r²SCAN run on MgCd₂ZnAs₄ (space group P2₁, #4) finished: formation energy per atom = -0.26 eV per atom
r²SCAN run on GdTaO₃ (space group Amm2, #38) finished: formation energy per atom = -3.23 eV per atom
r²SCAN run on Cu₂ZnSiSeS₃ (space group Cm, #8) finished: lattice thermal conductivity κ_a at 300 K from r2SCAN BTE calculations = 7.30 W/(m·K), κ_L along b at 300 K (r2SCAN, phonon BTE) = 6.44 W/(m·K), c-axis lattice thermal conductivity at 300 K from the Boltzmann transport equation with r2SCAN = 6.55 W/(m·K), r2SCAN BTE mean free path Λ_50 at 50% thermal conductivity accumulation at 300 K = 156.6 nm, isotope-pure κ_ph at T = 300 K, averaged over directions (BTE, r2SCAN) = 6.82 W/(m·K), four-phonon scattering fraction for heat-carrying modes at 300 K from the Boltzmann transport equation with r2SCAN = 13.5 %
r2SCAN+rVV10 run on In₂Te(201) (space group P4/nmm, #129) (remark: perhaps lowered by a distortion) finished: surface energy = 0.38 J/m2
HSE06 run on MgHgS₂ (space group R3̄m, #166), wavelength: 193 finished: 193 nm refractive index calculated with the HSE06 hybrid functional = 2.20, HSE06 birefringence at 193 nm = 0.909
r²SCAN run on Na₃LiMg₄Al₂(PO₄)₆(011) (space group C2, #5) finished: surface energy = 1.07 J/m2
r²SCAN run on trimagnesium dinitride (space group P6₃/mmc, #194) finished: net magnetization = 0.00 μB/atom
r²SCAN run on YTa₃O₆ (space group P6̄2m, #189) finished: formation energy per atom = -2.96 eV per atom
PBEsol run on Co3Be3SiB2 (space group P-62m) finished: calculated density = 5.47 g/cc, energy relative to the most stable decomposition products = 202 meV/atom, electronic DOS g(E_F) = 0.39 per eV per atom
a photodiode's simulation (drift-diffusion, with HSE06's gap and AMSET on r2SCAN's bands) run on MgInAlTe₄ (space group I4̄, #82), wavelength: 430, thickness: 400, diameter: 20, bias: 0.8, gap: HSE06, bands: semilocal finished: photodiode 3 dB bandwidth = 27.08 GHz, quantum efficiency at a wavelength of 430 nm = 100 %, bandwidth-efficiency product = 27.08 GHz, photocurrent density at saturation = 3221.0 A/cm²
r2SCAN, Reuss's bound at 300 K run on ZnSc₂S₄ (space group Fd3̄m, #227) finished: Reuss bulk modulus K_R at 300 K (r2SCAN) = 79.5 GPa
r2SCAN+U run on NbV3O10 (space group P4) finished: bulk modulus B_0 = 38 GPa
r2SCAN+rVV10 run on CdSb₂(110) (space group I4₁22, #98) finished: surface energy = 0.47 J/m2
r²SCAN run on Ag₂ZnGeS₄(102) (space group I4̄2m, #121) finished: surface energy = 0.45 J/m2
r2SCAN+rVV10 run on AgIn5Te8 (space group P-42m), (001) surface (remark: may be polar) finished: surface energy = 0.36 J/m2
r²SCAN run on Ca₃Be₃Te₂O₁₂ (space group Ia3̄d, #230) finished: rigidity modulus = 99 GPa, tensile modulus = 244 GPa
r²SCAN run on Ba₃ScRuO₆ (space group R3̄c, #167) finished: V/N = 15.5 A^3/atom
r2SCAN+DMFT at 600 K with a fixed double counting run on Fe₅Te₄ (space group P4mm, #99), double counting: fixed, bands: r2scan, kelvin: 600 finished: change in resistivity ρ on lowering the assumed scattering rate from Γ to Γ/10 = 1 %, paramagnetic-state power factor at 600 K from dynamical mean-field theory = 0.7 μW/(cm K²), paramagnetic DMFT electronic thermal conductivity at 600 K = 4.2 W/(m·K)
G₀W₀@r2SCAN, with spin-orbit coupling where it matters, at 300 K run on Ga₃AlSb₂As₂ (space group P4̄m2, #115), start: r²SCAN, carriers: holes finished: hole DOS effective mass (G0W0) = 0.22 m₀
PBEsol run on Hf₃ON(013) (space group Fddd, #70) finished: WF = 3.05 eV
r2SCAN+rVV10 run on KSr2Ir (space group R-3m) finished: ω_p (maximum over directions) = 3.12 eV
r²SCAN run on TlTe (space group Fm-3m) finished: V/N = 32.6 A^3/atom [measured: TlTe (I4/mcm): volume = 32.37 Å³/atom (diffraction)]
r²SCAN run on Cr₃TcBe (space group R3m, #160) finished: rigidity modulus = 112 GPa, tensile modulus = 270 GPa
HSE06 run on Zr₈Ta₃SbO₂₆ (space group C2, #5) finished: calculated band gap E_g = 4.32 eV